First-principles data

- BiSc3S6 [P2_1/m]: r2SCAN+rVV10 bulk modulus 79 GPa
- BaAg2SnS4 [I222]: derived from AMSET without the carriers' screening of phonons (r2SCAN's bands fitted to HSE06's, with spin-orbit coupling), and from the phonons' Boltzmann equation (r2SCAN+rVV10) peak figure of merit with electrons at 900 K for the lattice scaled from 300 K 0.63
- Ru2Al3 [I4/mmm]: r²SCAN resistivity at 300 K of a square wire 8 nm wide in r2SCAN, with any correction for spin-orbit coupling 15.6 μΩ cm, Drude lifetime of the electrons at 300 K 30.0 fs, phonon-limited resistivity at 77 K by Ziman's formula in r2SCAN, with any correction for spin-orbit coupling 0.91 μΩ cm, plasma energy in r2SCAN 4.41 eV, rise of the phonon-limited resistivity with temperature at 300 K in r2SCAN, with any correction for spin-orbit coupling 0.397 % per K, ratio of the highest to the lowest resistivity by direction in r2SCAN, with any correction for spin-orbit coupling 3.33
- Bi2MgO5 [Pbca]: r²SCAN energy of formation -1.54 eV/atom
- CdGaSbS [R3m]: HSE lattice thermal conductivity along a at 300 K by the Boltzmann equation in HSE06 11.95 W/(m K), lattice thermal conductivity along b at 300 K by the Boltzmann equation in HSE06 11.95 W/(m K), lattice thermal conductivity along c at 300 K by the Boltzmann equation in HSE06 10.78 W/(m K), free path beyond which half of the heat is carried at 300 K by the Boltzmann equation in HSE06 156.7 nm, mean lattice thermal conductivity with one isotope of each element at 300 K by the Boltzmann equation in HSE06 11.79 W/(m K), share of the heat-carrying phonons' scattering that is by four-phonon collisions at 300 K by the Boltzmann equation in HSE06 15.1 %
- BaLa4Ag5 [P4/mmm]: r²SCAN spread of the superconducting gap over the Fermi surface in r2SCAN, with any correction for spin-orbit coupling 23 %, London penetration depth without defects in r2SCAN, with any correction for spin-orbit coupling 63 nm, coherence length without defects in r2SCAN, with any correction for spin-orbit coupling 309 nm, product of λ and the phonons' mean square energy in r2SCAN, with any correction for spin-orbit coupling 37 meV², logarithmic mean energy of the phonons that couple in r2SCAN, with any correction for spin-orbit coupling 5.8 meV
- CaGa2P2 [P63/mmc]: the Wannier-Mott model (on r2SCAN's masses and permittivity) binding energy of the exciton by the Wannier-Mott model 0.0101 eV, radius of the exciton by the Wannier-Mott model 68.1 Å
- Li8CdTl3 [Cm]: r²SCAN volume 18.8 Å³/atom
- NaMnCl4 [P2/c], temperature: 300: r2SCAN+rVV10 (remark: without scattering by spins) lattice thermal conductivity in r2SCAN with dispersion forces at 300 K in the best direction 1.2 W/(m K), mean lattice thermal conductivity with one isotope of each element at 300 K by the Boltzmann equation in r2SCAN 0.84 W/(m K), lattice thermal conductivity along a at 300 K by the Boltzmann equation in r2SCAN 0.81 W/(m K), lattice thermal conductivity along b at 300 K by the Boltzmann equation in r2SCAN 0.70 W/(m K), lattice thermal conductivity along c at 300 K by the Boltzmann equation in r2SCAN 0.93 W/(m K)
- InAlO3 [P6_3/mmc]: r2SCAN, quasi-harmonic to first order mean linear thermal expansion at 300 K by r2SCAN 5.4 10⁻⁶/K, mean linear thermal expansion from 300 to 1000 K by r2SCAN 7.0 10⁻⁶/K, mean Grüneisen parameter at 300 K by r2SCAN 1.19, thermal pressure coefficient at 300 K by r2SCAN 3.26 MPa/K, thermal expansion along a at 300 K by r2SCAN 6.8 10⁻⁶/K, thermal expansion along b at 300 K by r2SCAN 6.8 10⁻⁶/K
- thorium nitride fluoride [R-3m]: r2SCAN+rVV10 theoretical band gap 2.55 eV; vs experimental value: band gap = 3.0 eV (approximate experimental value)
- Ag2ZnMnO4 [P2/m]: HSE highest vibration at Γ, without the longitudinal shift, in HSE06 668 cm⁻¹, strength of the strongest infrared line in HSE06 1538 km/mol per formula unit, strength per volume of all the infrared lines in HSE06 57.07 km/mol per Å³, share of the strongest infrared line in the strength of all, in HSE06 28 %, frequency of the strongest infrared line in HSE06 379 cm⁻¹
- Mg4ZnSe5 [P2_1], temperature: 900, bands: hse06, carriers: electrons, doping: 19: r2SCAN's bands fitted to HSE06's (with spin-orbit coupling) band gap of the bands used, in HSE06 with spin-orbit coupling 3.29 eV
- cubic lanthanum oxide [Ia-3]: HSE lattice thermal conductivity in its best direction at 300 K by the Boltzmann equation in HSE06 6.37 W/(m K)
- V2MoRu [Fm-3m]: r²SCAN phonon-limited resistivity at 300 K along the best direction in r2SCAN 15.26 μΩ cm, ratio of the highest to the lowest resistivity by direction in r2SCAN 1.00, phonon-limited resistivity at 77 K by Ziman's formula in r2SCAN 1.45 μΩ cm, rise of the phonon-limited resistivity with temperature at 300 K in r2SCAN 0.393 % per K, Drude lifetime of the electrons at 300 K in r2SCAN 20.0 fs, plasma energy in r2SCAN 4.01 eV
- Er3CuGeS7 [P6_3]: r2SCAN+rVV10 shear modulus 36 GPa, Young's modulus 93 GPa
- Li3NbS4 [P-43m]: r2SCAN+rVV10 density 1.87 g/cm³, energy above competing phases 97 meV/atom, cohesive energy 4.25 eV/atom; vs experimental value: Li3NbS4 (rock salt): density = 2.92 g/cm³ (powder, mechanochemically prepared, may contain amorphous phase, gas pycnometry)
- SrLaCuSi3 [Cmmm]: r²SCAN shear modulus 61 GPa, Young's modulus 146 GPa
- K2Cd3GeAs4 [Ibam]: r²SCAN volume 27.3 Å³/atom
- half-Heusler LuPdSb [F-43m]: r²SCAN energy of formation -1.17 eV/atom
- LiSrCd4 [P-6m2], (10-11) surface: r²SCAN surface energy 0.69 J/m2
- TaPt [Pmma], start: r²SCAN: G₀W₀@r2SCAN lifetime of electrons at 2 eV by G0W0 5.9 fs, inelastic mean free path of electrons at 2 eV by G0W0 2.8 nm, lifetime of holes at 2 eV by G0W0 6.7 fs, inelastic mean free path of holes at 2 eV by G0W0 3.6 nm, inelastic mean free path of electrons at 5 eV by G0W0 0.9 nm
- Mg4TeSe2S [P-4m2], (100) surface: r2SCAN+rVV10 surface energy 0.59 J/m2
- HfZr3O [Pm-3m]: GGA-PBEsol theoretical band gap 0.00 eV
- SrO3 [Aea2]: r2SCAN+rVV10 net moment 0.00 μB/atom
- ScCu3Al2 [P6_3/mmc]: r2SCAN with the coupling to phonons Sommerfeld coefficient γ in r2SCAN, with any correction for spin-orbit coupling 4.44 mJ/(mol K²)
- Cu6InO8 [Fm-3m]: r²SCAN net moment 0.06 μB/atom
- KSnO2 [P-1]: r²SCAN electronic permittivity by r2SCAN 3.65
- MnPd6Zn5 [Cmmm], (001) surface: r²SCAN work function 4.05 eV
- ZnIn2SnO6 [Ibca]: r2SCANh theoretical least direct gap 2.46 eV, theoretical band gap with spin-orbit coupling 2.46 eV, density 6.90 g/cm³, energy above competing phases 31 meV/atom
- Hf2Zr2C3 [C2/m]: r²SCAN bulk modulus 185 GPa
- AlMo4S8 [F-43m]: GGA-PBEsol net moment 0.08 μB/atom